Computed values

Calculations on CaMgAu2In2 (P-3m1) with hybrid DFT (HSE06) (remark: without LO-TO splitting) yield a highest optical phonon frequency at Γ of 204 cm-1.
With DFT (r2SCAN), we obtain for ordered SiTe0.5S1.5 (No. 5) an average distance from S to its 2 nearest neighbors of 2.147 angstrom and an average distance from Te to its 2 nearest neighbors of 2.500 angstrom.
Calculations on In2Al2N3As (No. 8) with PET-OMat-S (machine-learned potential) yield a maximum zone-centre vibrational frequency of the computational cell of 609.7 cm-1.
Calculations on Mg2GeO4 (Imma) with DFT (r2SCAN) yield a V/N of 10.2 Å³/atom. Measurements on Mg2GeO4 (Fd-3m) find a volume of 10.01 Å³/atom (diffraction).
With hybrid DFT (HSE06), we obtain for MgNb2Ni3 (No. 123) ((001) biaxial strain, ε = -0.8%) (remark: without LO-TO splitting) a highest optical phonon frequency at Γ of 286 cm-1.
With SevenNet-l3i5+D3(BJ) (machine-learned potential), we obtain for CdGeTeO6 (No. 149) (remark: without LO-TO splitting) a highest optical phonon frequency at Γ of 677 cm-1.
Calculations on Ba3Mg2As4 (No. 12) (at 4.5 GPa) with DFT (r2SCAN) (remark: without LO-TO splitting) yield a highest optical phonon frequency at Γ of 293 cm-1.
With DFT (PBEsol), we obtain for Ba4Zn3HgAs4 (No. 1) (at the lattice parameters of Ca4Zn3HgAs4) (remark: without LO-TO splitting) a highest optical phonon frequency at Γ of 250 cm-1.
Calculations on Na2SrPbI6 (No. 146) with HSE06+BSE yield an Eb^exc of the direct-exciton ground state of 0.698 eV, a lowest optically allowed excitonic transition energy of 3.532 eV and a BSE refractive index at 589 nm of 2.353.
With DFT (PBEsol), we obtain for RaPbSeO6 (No. 149) (at the lattice parameters of RaPbTeO6) (remark: without LO-TO splitting) a highest optical phonon frequency at Γ of 612 cm-1.
With DFT (r2SCAN), we obtain for Ti2GaSb3 (No. 115) a density of states within about 0.2 eV of the Fermi energy of 0.436 states/eV per atom.
With hybrid DFT (HSE06), we obtain for CsLiS (No. 194) a computed Eg of 3.35 eV.
Calculations on β-HfMo2O8 (C2/c) (+1% biaxial strain in the (001) plane) with DFT (r2SCAN) yield a V/N of 13.1 Å³/atom.
With BEEF-vdW, we obtain for MgSn3S2Se2 (No. 166) a density of states within about 0.2 eV of the Fermi energy of 0.034 states/eV per atom.
Calculations on BaMgC2O6 (R-3) with MACE-MPA-0+D3(BJ) (machine-learned potential) yield a softest optical mode frequency at q = 0 (negative if unstable) of 54.38 cm-1.
Calculations on CsNaK2I4 (P2/m) with SevenNet-l3i5 (machine-learned potential) yield a V/N of 47.2 Å³/atom.
Calculations on Li2AgInCl6 (No. 146) with DFT (PBEsol) yield a heat of formation of -1.31 eV/atom.
Calculations on Cd3Hg2Zn3S8 (P3m1) (-3% biaxial strain in the (0001) plane) with hybrid DFT (HSE06) (remark: without LO-TO splitting) yield a highest optical phonon frequency at Γ of 348 cm-1.
Calculations on TaVSn2 (No. 44) with DFT (PBEsol) yield a V/N of 21.1 Å³/atom.
With DFT (r2SCAN), we obtain for MgZn2O3 (No. 157) a softest optical mode frequency at q = 0 (negative if unstable) of 112.2 cm-1, an average lattice thermal conductivity at room temperature of 28.64 W m-1 K-1, a phonon thermal conductivity κph in the plane normal to c at room temperature of 27.55 W m-1 K-1, a lattice thermal conductivity parallel to c (300 K) of 30.82 W m-1 K-1 and an average lattice thermal conductivity of the isotopically pure crystal at room temperature of 30.70 W m-1 K-1.
Calculations on Fe3GaSi2 (No. 191) ((0001) biaxial strain, ε = +0.8%) with DFT (PBEsol) yield a density of states within about 0.4 eV of the Fermi energy of 0.545 states/eV per atom, a maximum zone-centre vibrational frequency of the computational cell of 472.6 cm-1, a maximum spin magnetic moment on a single atom of 1.502 μB, a strain energy of 2.192 meV atom⁻¹ and a direction-averaged in-plane stress σip (positive for tension) of 3.206 GPa.
With PBEsol+DMFT, we obtain for FePSe (No. 31) a long-time d-shell moment in the paramagnet (maximum over sites) of 0.645 μB, a largest unscreened (instantaneous) d-shell local moment of 1.677 μB and an effective mass enhancement of 2.292.
With r2SCAN0, we obtain for SrNbNO2 (No. 108) (-0.5% [110] uniaxial strain) a computed Eg of 3.84 eV. Experimentally, unstrained SrNbNO2 (phase not stated) has a band gap of 1.8 eV.
With DFT (PBEsol), we obtain for Ga2Al2N3P (No. 156) ((0001) biaxial strain, ε = -0.8%) a density of states within about 0.2 eV of the Fermi energy of 0.071 states/eV per atom, a strain energy of 1.543 meV atom⁻¹ and a direction-averaged in-plane stress σip (positive for tension) of -2.459 GPa.
Calculations on AgAlSe2 (No. 115) (ε_biax = +2.4% in the (001) plane, all other strains zero) with M06-SX yield a computed minimum direct energy gap of 1.842 eV. Experiment gives unstrained AgAlSe2 (chalcopyrite, I-42d) a band gap of 2.55 eV.
Calculations on Ni2In-type CaH2 (initial space group Cmcm) with DFT (PBEsol) yield a GH of 36.58 GPa, a VRH Young's modulus of 89.23 GPa, a total-energy difference E − E_Pnma of 43.15 meV atom⁻¹, a νH of 0.220 and a polycrystalline longitudinal elastic wave velocity vl of 6.842 km/s.
With MS-PBEl, we obtain for Au4CaSb2 (No. 166) a V/N of 22.7 Å³/atom.
Calculations on CaNi2SiAs (I4mm) with DFT (PBEsol) yield a softest optical mode frequency at q = 0 (negative if unstable) of 104.1 cm-1, a phonon-limited basal-plane resistivity at room temperature of 30.53 uOhm cm, a c-axis electron-phonon resistivity at room temperature of 18.63 uOhm cm, an electron-phonon coupling strength λ of 0.399 and an electron MFP at room temperature of 5.262 nm.
Calculations on SrCaRh3Mg (No. 160) with rev-vdW-DF2 yield a computed Eg of 0.00 eV.
With OFR2, we obtain for FePt2Ni (P4/mmm) (-2.25% uniaxial strain along [001]) a density of states within about 0.2 eV of the Fermi energy of 0.780 states/eV per atom, a mean Fermi velocity ⟨vF⟩ of 3.608 10⁵ m/s, a spin polarisation in the vicinity of the Fermi level of -55.86 %, a maximum spin magnetic moment on a single atom of 3.190 μB, a strain energy of 3.631 meV atom⁻¹ and a σ_uniaxial (tensile > 0) of -3.692 GPa.
With DFT (PBEsol), we obtain for SrMg2Si2 (No. 139) a V/N of 22.1 Å³/atom.
Calculations on Cu2MgSiTe4 (No. 121) with DFT (PBEsol) (remark: doubtful) yield a relative permittivity εr (electronic contribution, averaged over directions) of 11.24, an average lattice thermal conductivity at room temperature of 5.399 W m-1 K-1, a phonon thermal conductivity κph in the plane normal to c at room temperature of 5.762 W m-1 K-1, a lattice thermal conductivity parallel to c (300 K) of 4.674 W m-1 K-1, an average lattice thermal conductivity of the isotopically pure crystal at room temperature of 5.507 W m-1 K-1 and a long-wavelength refractive index n∞ averaged over polarisation directions of 3.353.